DFT results

- CoMn [Pm-3m, #221]: GGA-PBE bulk modulus 196 GPa
- ordered Si<sub>0.5</sub>Ge<sub>0.5</sub> [Cm, #8]: optB88-vdW bulk modulus 71 GPa
- Ca<sub>4</sub>RbAsO<sub>3</sub> [P-6m2, #187]: MACE-MPA-0 (machine-learned potential) bulk modulus 32 GPa
- aluminum nitride (AlN): PET-MAD-S 1.6 (machine-learned potential) bulk modulus 193 GPa [lab value: bulk modulus 200 GPa]
- TiSiC2 [P3m1]: MACE-MPA-0 (machine-learned potential) bulk modulus 156 GPa
- HgMnS2 [P3m1]: MACE-MPA-0 (machine-learned potential) bulk modulus 44 GPa
- simple cubic arsenic: PBE+D3(BJ) bulk modulus 86 GPa [lab value: As (R-3m): bulk modulus 63.1 GPa (298 K)]
- ordered Ga<sub>0.75</sub>Al<sub>0.25</sub>N [R-3m, #166]: GGA-PBEsol bulk modulus 240 GPa
- Cu3Au-type Au<sub>3</sub>Li, at the lattice parameters of NiAu<sub>3</sub>: RPBE bulk modulus 109 GPa
- monoclinic hafnia [P2<sub>1</sub>/c, #14]: GGA-PBE bulk modulus 198 GPa [lab value: bulk modulus 195 GPa (X-ray diffraction under pressure)]
- rock-salt magnesium selenide [Fm-3m, #225]: PET-OMAD-S (machine-learned potential) bulk modulus 63 GPa [lab value: bulk modulus 62.8 GPa (powder, energy-dispersive X-ray diffraction under pressure)]
- Ta<sub>3</sub>As<sub>5</sub> [Pmmm, #47]: PET-OMat-S (machine-learned potential) bulk modulus 138 GPa
- NbSiC<sub>2</sub> [P6<sub>3</sub>mc, #186]: PET-OMat-S (machine-learned potential) bulk modulus 184 GPa
- SnBaO<sub>2</sub> [P4mm, #99]: DFT-LDA bulk modulus 73 GPa
- CsCl-type AuMg: GGA-PBEsol bulk modulus 93 GPa
- CaLi<sub>2</sub>RbSe<sub>4</sub> [I4mm, #107]: PET-OMat-S (machine-learned potential) bulk modulus 33 GPa
- rock-salt zirconium mononitride: CHGNet 0.3.0 (machine-learned potential) bulk modulus 220 GPa [lab value: bulk modulus 248 GPa]
- SiSb<sub>2</sub> [Pa-3, #205]: GGA-PBEsol bulk modulus 64 GPa
- GeSi<sub>4</sub>C [P3m1, #156]: MACE-MPA-0 (machine-learned potential) bulk modulus 85 GPa
- Al<sub>5</sub>PAs<sub>3</sub>Sb [Cm, #8]: PET-MAD-S 1.6 (machine-learned potential) bulk modulus 65 GPa
- Bi<sub>2</sub>Sr<sub>4</sub>O [I4/mmm, #139]: MACE-MPA-0 (machine-learned potential) bulk modulus 40 GPa
- In5P3Bi2 [I-4m2], on the lattice of In5P3Sb2: GGA-PBEsol bulk modulus 60 GPa
- NiSi [P63/mmc], started as NiAs type: GFN1-xTB (tight binding) bulk modulus 90 GPa [lab value: NiSi (Pnma): bulk modulus 165 GPa (powder, 300 K, synchrotron X-ray diffraction in a diamond anvil cell)]
- ZnCdMg<sub>2</sub>O<sub>4</sub> [P4/mmm, #123]: r²SCAN bulk modulus 165 GPa